Y4IrSi7 (No. 187), pair arrangement: intermediate by optB88-vdW (remark: doubtful: it includes the strain energy of another functional's geometry) -> pair interaction energy (negative = attractive) 0.791 eV
K2SrCr2O8 (No. 166), neutral Sr-site vacancy, 52-atom host supercell by HSE06 (remark: doubtful: the cell's symmetry or starting geometry may have kept it from a lower structure) -> calculated largest gap near EF 3.608 eV, calculated energy gap between occupied and unoccupied states 0.057 eV
Al4As3Sb (Amm2) by r²SCAN+D3(BJ) -> calculated largest gap near EF 1.271 eV, calculated energy gap between occupied and unoccupied states 1.271 eV
GdCuGe (P63/mmc) by r²SCAN -> min. optical phonon freq. at Γ (imag. as negative) 41.12 cm^-1
CaAs(10-10) (No. 189), d_slab = 4.5 Å by r²SCAN -> E_vac − E_VBM 2.84 eV
Ti2MnIn (No. 123), Hg-for-In substitution, 1 of 8 replaced by MACE-MPA-0 (machine-learned potential) (remark: doubtful: it relaxed to a cell whose proportions differ from the given one's by over 8%) -> substitution energy E_sub 0.17 eV
Ag2SnSe2Te (Cm), As substituting for Te, 1 in 6 by r²SCAN -> calculated largest gap near EF 0.275 eV, calculated energy gap between occupied and unoccupied states 0.000 eV
SrSn2Te3(11-20) (No. 164), d_slab = 4.5 Å by PBEsol -> surface energy γ 0.29 J m⁻²
Gd2AgZn (No. 123) by BEEF-vdW -> electronic density of states near the Fermi level (within about 0.2 eV) 0.927 states/eV per atom, mean Fermi velocity ⟨vF⟩ 2.638 10⁵ m/s, spin polarization near EF -3.79 %, largest single-site spin moment (m_max) 6.869 μ_B
CaMnSb2(100) (No. 129), d_slab = 8.6 Å by CHGNet 0.3.0 (machine-learned potential) (remark: not the ground state) -> surface energy γ 0.46 J m⁻²
ordered Mg0.5Zn0.5HfPt2(10-10) (No. 166), d_slab = 3.9 Å by r²SCAN -> work function 4.10 eV
Ag2PdO2 (No. 71) by SevenNet-0 (machine-learned potential) -> volume 14.4 Å³ per atom; vs observed: volume = 13.56 Å³/atom (diffraction)
ScRhCu2 (No. 123), Mn-for-Rh substitution, 1 of 8 replaced by r²SCAN -> electronic density of states near the Fermi level (within about 0.4 eV) 0.271 states/eV per atom, spin polarization near EF -16.46 %, total magnetization of the cell 2.199 μ_B, largest single-site spin moment (m_max) 3.341 μ_B
Sr2RuFeO6 (No. 12) by PBEsol (remark: doubtful: the moment doesn't fit the electron count, so bands are partly filled on this k-mesh) -> electronic density of states near the Fermi level (within about 0.4 eV) 0.515 states/eV per atom, spin polarization near EF 29.43 %, largest single-site spin moment (m_max) 2.776 μ_B
CuVO3(010) (No. 8), d_slab = 6.3 Å by vdW-DF2 -> calculated minimum vertical band gap 0.299 eV
orthorhombic magnesium metasilicate perovskite, Cd-for-Mg substitution, 1 of 8 replaced by r²SCAN -> calculated largest gap near EF 6.197 eV, calculated energy gap between occupied and unoccupied states 6.197 eV; vs observed: undoped MgSiO3 (enstatite, Pbca): band gap = 8.8 eV (300 K, normal-incidence specular reflectance)
CaPb2Te3(11-20) (No. 164), d_slab = 11.3 Å by PBEsol -> surface energy γ 0.51 J m⁻²
Ti4In, slab cut parallel to the (010) plane, film thickness ca. 8 Å, Miller indices {001} in the underlying tetragonal lattice, Tl substitution at the outermost In positions by PBEsol -> work function 4.01 eV
Co5Pt3Pd2 (P4/mmm), Au substituting for Co (next to 4 Co, 4 Pd and 4 Pt), 20% Au by r²SCAN -> electronic density of states near the Fermi level (within about 0.4 eV) 0.800 states/eV per atom, spin polarization near EF -62.76 %, total magnetization of the cell 9.906 μ_B, largest single-site spin moment (m_max) 2.199 μ_B
SrCaMnBiO6 (No. 8) by r²SCAN -> calculated energy band gap 0.00 eV
SrWO4, (010) film, about 12 Å thick (on the ordered crystal's own axes), with S for the outermost O by WC -> E_vac − E_VBM 6.26 eV
VGaO3 (No. 194) by optB88-vdW+U -> largest single-site spin moment (m_max) 1.903 μ_B
Pu2Ni2Sn(100) (No. 127), d_slab = 3.5 Å by LDA+SOC (remark: not the ground state) -> electronic density of states near the Fermi level (within about 0.2 eV) 3.138 states/eV per atom, largest single-site spin moment (m_max) 4.781 μ_B, highest atom-resolved orbital moment mL in absolute value 2.909 μ_B
La5In3 (No. 140) by r²SCAN -> electronic density of states near the Fermi level (within about 0.4 eV) 1.016 states/eV per atom